{"formula": "CdI2-type HfSe2", "case": "-0.8% uniaxial deformation along [1-100]", "xc": "rVV10", "calculated smallest direct gap [eV]": 1.341, "observed": "unstrained HfSe2 (1T, P-3m1): smallest direct gap = 2.02 eV (reflectivity)"}
{"formula": "V2MoCr", "sg": "F-43m", "case": "+3% biaxial strain in the (001) plane", "xc": "r²SCAN", "density of states within about 0.2 eV of the Fermi level [states/eV per atom]": 0.907, "mean Fermi velocity [10⁵ m/s]": 4.682, "energy relative to the unstrained cell [meV/atom]": 27.64, "mean in-plane stress, positive in tension [GPa]": 11.00}